{"formula": "TiW8", "sg": "I4/mmm", "xc": "DFT (PBEsol)", "atomic volume [Å^3/atom]": 16}
{"formula": "Sn2GeC", "sg": "P-4m2", "xc": "MACE-MPA-0 (machine-learned potential)", "atomic volume [Å^3/atom]": 22}
{"formula": "PdCuBr6", "sg": "C2/m", "xc": "DFT-LDA", "atomic volume [Å^3/atom]": 24}
{"formula": "AlTa2W5", "sg": "Pm", "xc": "DFT (PBEsol)", "atomic volume [Å^3/atom]": 16}
{"formula": "CaSO", "sg": "Imm2", "xc": "LAK", "atomic volume [Å^3/atom]": 19}
{"formula": "Ag2CdPbTe4", "sg": "Fmm2", "xc": "r2SCAN meta-GGA", "atomic volume [Å^3/atom]": 35}
{"formula": "Ag4Cu3", "sg": "I4/mmm", "xc": "DFT (PBEsol)", "atomic volume [Å^3/atom]": 14}
{"formula": "Ir4MgCd2Si", "sg": "Amm2", "xc": "DFT (PBEsol)", "atomic volume [Å^3/atom]": 15}
{"formula": "ordered CdS0.5Se0.5", "sg": "I-42d", "xc": "Stillinger-Weber (force field)", "atomic volume [Å^3/atom]": 26}
{"formula": "SrBi2O4", "sg": "C2/m", "xc": "MACE-MPA-0+D3(BJ) (machine-learned potential)", "atomic volume [Å^3/atom]": 18}
{"formula": "CoNi4", "sg": "I4/m", "xc": "SevenNet-0 (machine-learned potential)", "atomic volume [Å^3/atom]": 11}
{"formula": "tetragonal double perovskite Sr2ZnWO6", "xc": "HSE06 hybrid DFT", "atomic volume [Å^3/atom]": 12, "lab value": "Sr2ZnWO6 (Fm-3m): volume 12.59 Å³/atom (diffraction)"}